{"formula": "BaZn₂(PO₄)₂", "sg": "P2₁/c", "xc": "r2SCAN, of the electrons alone, at long wavelengths", "refractive index": 1.624, "birefringence": 0.018}
{"formula": "inverse perovskite LiSrH3", "sg": "Pm-3m", "xc": "r2SCAN+rVV10", "highest vibration at Γ, without the longitudinal shift [cm⁻¹]": 1108, "frequency of the strongest infrared line [cm⁻¹]": 638, "share of the strongest infrared line in the strength of all [%]": 85, "strength of the strongest infrared line [km/mol per formula unit]": 8086, "strength per volume of all the infrared lines [km/mol per Å³]": 176.33}
{"formula": "YbPd", "sg": "Pm3̄m", "measured": "formation enthalpy = -132 kJ/mol (Knudsen effusion mass loss and mass spectrometry)", "xc": "r2SCAN+rVV10", "energy of formation [eV/atom]": -0.8}
{"formula": "LiAsTe₂", "sg": "C2/c", "xc": "HSE06", "calculated least direct gap [eV]": 0.70}
{"formula": "MnF4", "sg": "I41/a", "case": "temperature: 300", "xc": "r2SCAN+U", "remark": "without scattering by spins", "lattice thermal conductivity in its best direction at 300 K by the Boltzmann equation in r2SCAN+U [W/(m K)]": 3.35, "mean lattice thermal conductivity with one isotope of each element at 300 K by the Boltzmann equation in r2SCAN+U [W/(m K)]": 2.56, "lattice thermal conductivity along a at 300 K by the Boltzmann equation in r2SCAN+U [W/(m K)]": 3.35, "lattice thermal conductivity along b at 300 K by the Boltzmann equation in r2SCAN+U [W/(m K)]": 3.35, "lattice thermal conductivity along c at 300 K by the Boltzmann equation in r2SCAN+U [W/(m K)]": 0.98}
{"formula": "Y2CBr2", "sg": "P-3m1", "xc": "strained cells' stresses (r2SCAN+rVV10)", "longitudinal modulus, as AMSET was given it [GPa]": 73}
{"formula": "KMo₂S₄", "sg": "C2/m", "xc": "r2SCAN", "energy of formation [eV/atom]": -1.1}
{"formula": "CsK2As7P4", "sg": "P1", "xc": "an optimally tuned hybrid (PBE-based, with a spin-orbit correction)", "calculated excess of the least direct gap over the band gap, by the optimally tuned hybrid [eV]": 0.09}
{"formula": "NdTaO4", "sg": "C2/c", "xc": "r2SCAN, Reuss's bound at 300 K", "Reuss bulk modulus at 300 K by r2SCAN [GPa]": 136.2}
{"formula": "Hf₂NbP₂N", "sg": "R3m", "xc": "r2SCAN", "density [g/cm³]": 9.65, "energy above competing phases [meV/atom]": 66, "cohesive energy [eV/atom]": 6.54, "states at Fermi level [per eV per atom]": 0.05}
{"formula": "Ra₂CaBr₆", "sg": "P6̄2m", "xc": "HSE06", "calculated least direct gap [eV]": 4.50}
{"formula": "LiZnN", "sg": "F-43m", "xc": "DD-r2SCANH with spin-orbit coupling", "excess of the least direct gap over the band gap by DD-r2SCANH [eV]": 0.00}